DFT results

According to PET-MAD-S 1.6 (machine-learned potential), Ta5NbN3 in Cm (-2% biaxial strain in the (001) plane) has a cell volume per atom of 13.1 Å3/atom.
According to DFT-PBE, TiHf₃C₃N in R3m (+2% biaxial strain in the (0001) plane) has a cell volume per atom of 12.2 Å3/atom.
At the EAM (force field) level, Zr3Co8Al in R3m (-3.6% uniaxial strain along [0001]) shows a cell volume per atom of 13.5 Å3/atom.
According to DFT-PBE, HfTi₂N₃ in P2₁/m has a cell volume per atom of 10.4 Å3/atom.
At the DFT-PBEsol level, CdZnSiO₄ in Pmc2₁ shows a cell volume per atom of 10.0 Å3/atom.
At the AM05 level, Ba₂ZrNbO₆ in P4/mmm shows a cell volume per atom of 14.2 Å3/atom.
Experiment gives PbSnO3 (Fd-3m) a volume of 15.39 Å³/atom (diffraction). At the PBE+rVV10L level, cubic perovskite PbSnO3 in Pm-3m shows a cell volume per atom of 13.9 Å3/atom.
At the bond-order (force field) level, ordered Cd₀.₅Zn₀.₅Te in Cm (+3% biaxial strain in the (001) plane) shows a cell volume per atom of 31.5 Å3/atom.
At the DFT-PBE level, MgLi₂ in Fd3̄m (+2% biaxial strain in the (001) plane) shows a cell volume per atom of 20.3 Å3/atom.
According to DFT-PBEsol, Al₃As₂Sb in I4̄m2 (I-4m2 order) has a cell volume per atom of 24.9 Å3/atom.
According to DFT-PBEsol, ordered Sn₀.₅Ge₀.₂₅Si₀.₂₅O₂ in I4̄ has a cell volume per atom of 10.1 Å3/atom.
In the lab, unstrained H2PbFe2As2O10 (C2/m) shows a volume of 11.50 Å³/atom (diffraction). According to DFT-PBE, mawbyite (H₂PbFe₂As₂O₁₀) (-2% biaxial strain in the (100) plane) has a cell volume per atom of 11.7 Å3/atom.